Sr2NiAuAl4 (Pm)
functional: r²SCAN
calculated VBM–CBM gap: 0.00 eV

(110) tetragonal HfNbTi$_3$C$_5$ surface (No. 107), slab thickness = 4.4 Å
functional: r2SCAN+D3(BJ)-ATM+SOC
calculated VBM–CBM gap: 0.00 eV

(010) orthorhombic CaRuGa$_2$ surface (No. 62), slab thickness = 10.2 Å
functional: HSE06
calculated VBM–CBM gap: 0.00 eV

alpha-V2O5 (Pmmn)
functional: DSH
calculated VBM–CBM gap: 4.82 eV
experiment: optical gap 2.38 eV (orthorhombic layered (Pmmn), optical reflectance)

ScNi3Ga2 (P63/mmc), (10-10) surface, 10.5 Å film
functional: r²SCAN
calculated VBM–CBM gap: 0.00 eV

MgScPd4Sn2 (R-3m), (11-20) surface, 4.6 Å film
functional: PBEsol
calculated VBM–CBM gap: 0.00 eV

monoclinic Fe$_2$Pt$_2$PdNi$_2$ (No. 12)
functional: r2SCAN+rVV10
calculated VBM–CBM gap: 0.00 eV

(010) monoclinic HgSbTeI surface (No. 8), slab thickness = 10.6 Å
functional: revTPSS
calculated VBM–CBM gap: 0.89 eV

ThSi2-type yttrium disilicide
functional: PBEsol
calculated VBM–CBM gap: 0.00 eV
experiment: YSi2 (phase not stated): band gap 0 eV (metallic, no gap)

(100) tetragonal Ni$_4$Cu$_3$Al surface (No. 139), slab thickness = 9.0 Å
functional: PBEsol
calculated VBM–CBM gap: 0.00 eV

Y2Zn6Ge3 (P-62m), (10-10) surface, 19.4 Å film
functional: vdW-DF-cx
calculated VBM–CBM gap: 0.00 eV

Ru$_5$Rh, slab cut parallel to the (100) plane, t$_{film}$ ≈ 12 Å, surface ∥ parent {10-11}_hex, Ni replacing the outermost Ru
functional: HISS
calculated VBM–CBM gap: 0.00 eV